Simulation summary

We ran AM05 on rhombohedral NaAgClI (space group R3m) (at p = 2 GPa) and found that its calculated E_g is 1.9 eV. We ran PBEsol on tetragonal BaLaGaO₄ (space group I4mm) and found that its effective mass of electrons is 0.62 m0. We ran LDA on Mn2Fe3Ni7 (space group Fmmm) (-0.5% biaxial strain in the (001) plane) and found that its magnetization M is 1.4 μB/atom. When NaCl-type AlAs (biaxial ε_∥ = -3%, (001) plane) is calculated with PBEsol, the electronic DOS in a window of about ±0.2 eV centered on the Fermi energy is 0.356 states/eV per atom, the mean carrier speed at the Fermi energy is 7.489 10⁵ m/s and the avg. in-plane stress (+ = tension) is -7.205 GPa. When Ruddlesden-Popper Ba₂SnO₄ (space group I4/mmm) (biaxial ε_∥ = -2.4%, (001) plane) is calculated with rigid-ion Morse (force field) (remark: without LO-TO splitting), the highest optical phonon frequency at Γ is 771 cm⁻¹. When orthorhombic Cd₂MnS₃ (space group Imm2) is calculated with PBEsol, the maximum first-shell bond length around sulfur is 2.521 angstrom. When orthorhombic Ga₄P₂AsSb (space group Amm2) is calculated with PBEsol+D3(BJ), the calculated direct gap E_g,dir is 0.187 eV. When monoclinic ScAlNb₂O₈ (space group Cm) is calculated with MACE-MPA-0 (machine-learned potential), the V/N is 13 Å³/atom. When orthorhombic Pb₄SSe₃ (space group Imma) is calculated with HSE06 (remark: doubtful: it includes the strain energy of another functional's geometry), the energy per atom referenced to the Pmm2 atomic arrangement is -0.822 meV per atom. When cubic ZrSn₃C₄ (space group P4̄3m) (uniaxial strain ε = +1.5% along [001]) is calculated with PBEsol (remark: doubtful), the hole conductivity effective mass (directional harmonic mean) is 0.713 m0. We ran r2SCAN on 10H-SiC (space group P3m1) (+3.6% uniaxial strain along [1-100]) and found that its a-axis length is 3.156 angstrom, its lattice constant c is 25.11 angstrom, its density is 3.140 g/cm3, its average nearest-neighbor distance ⟨d_NN⟩ is 1.892 angstrom, its min. Si–1NN distance is 1.889 angstrom and its maximum first-shell bond length around silicon is 1.929 angstrom. In the lab, unstrained SiC (10H, P3m1) shows a = 3.08, c = 25.18 Å. In the lab, unstrained SiC (4H, P63mc) shows a density of 3.16 g/cm³. When tetragonal IrCoNiSi₆ (space group I4mm) (at p = 6 GPa) is calculated with PBEsol, the a-axis length is 3.776 angstrom, the lattice constant c is 16.55 angstrom, the density is 6.729 g/cm3, the average nearest-neighbor distance ⟨d_NN⟩ is 2.306 angstrom and the mean distance between the iridium site and the 8 closest atoms is 2.424 angstrom. When cubic perovskite MgTiO₃ is calculated with PBE+U (remark: without LO-TO splitting), the highest optical phonon frequency at Γ is 621 cm⁻¹. When MgTiO3 (R-3) is measured, the highest zone-centre phonon is 714 cm⁻¹ (powder, 293 K, Raman spectroscopy). When Nb2O5 (space group Pbam) is calculated with PBEsol, the V/N is 17 Å³/atom. Measurements on Nb2O5 (C2/c) find a volume of 11.91 Å³/atom (diffraction). We ran LDA on orthorhombic Fe₄Co₅Pt (space group Cmmm) (uniaxial strain ε = +1% along [001]) and found that its magnetization M is 1.9 μB/atom. We ran SevenNet-l3i5 (machine-learned potential) on SnPbSSe (space group P3m1) and found that its V/N is 29 Å³/atom. When trigonal TaMoS₃Se (space group P3m1) is calculated with PW91, the electronic DOS in a window of about ±0.2 eV centered on the Fermi energy is 0.414 states/eV per atom. When Pb2ZrNbO6 (space group R3m) is calculated with SevenNet-l3i5 (machine-learned potential), the G_Hill is 37.90 GPa, the aggregate Young's modulus Y (VRH) is 103.2 GPa and the energy relative to the Fm3̄m phase is -9.33 meV per atom. We ran PBEsol on monoclinic Ti₂HfO₅ (space group Cm) (biaxial ε_∥ = +1.2%, (001) plane) and found that its electronic DOS in a window of about ±0.4 eV centered on the Fermi energy is 0.376 states/eV per atom, its strain energy is 3.720 meV per atom and its avg. in-plane stress (+ = tension) is 4.171 GPa. When orthorhombic TiAl₃ (space group Pmm2) is calculated with PET-OMat-S (machine-learned potential), the V/N is 16 Å³/atom. We ran RPBE on Cd3HgZn2S6 (space group Cm) (+2.4% uniaxial strain along [100]) and found that its effective mass of electrons is 0.14 m0. We ran HSE06@PBE on artroeite (H₂PbAlO₂F₃) and found that its calculated E_g is 5.8 eV. We ran LDA (VWN) on hexagonal Ni₂Ge (space group P6₃/mmc) (at p = 3 GPa) and found that its electronic DOS in a window of about ±0.2 eV centered on the Fermi energy is 0.602 states/eV per atom. We ran PET-OMat-S (machine-learned potential) on tetragonal Cs₂SnClI₅ (space group I4mm) (at p = 4 GPa) and found that its V/N is 37 Å³/atom. When monoclinic Co₆Pd (space group C2/m) is calculated with PBEsol, the V/N is 11 Å³/atom. We ran PBEsol on a two-dimensional (2D) nanosheet of Hf₂ZrS₆ (biaxially strained in plane by -0.75%) and found that its EA is 5.3 eV. We ran LDA on CrH2 (space group Fm-3m) (remark: not the ground state) and found that its heat of formation is -0.1 eV atom⁻¹. When Mg4As2O9 (space group P-3) (at 6 GPa) is calculated with HSE03, the calculated E_g is 3.0 eV. We ran PBEsol on monoclinic Co₂Pt₅NiSi₈ (space group Cm) (uniaxial strain ε = +1% along [100]) and found that its V/N is 14 Å³/atom. When hexagonal diamond Si is calculated with r2SCAN, the V/N is 20 Å³/atom. Experiment gives Si (Fd-3m) a volume of 20.02 Å³/atom (diffraction). We ran PBE on triclinic In₂Al₂SbPAs₂ (space group P1) (ordered P1 structure with 56% unlike-atom pairs) and found that its energy per atom referenced to the Pm atomic arrangement is 2.205 meV per atom. When trigonal Al₂B₄N₅As (space group P3m1) is calculated with r2SCAN+D4, the electronic DOS in a window of about ±0.4 eV centered on the Fermi energy is 0.144 states/eV per atom.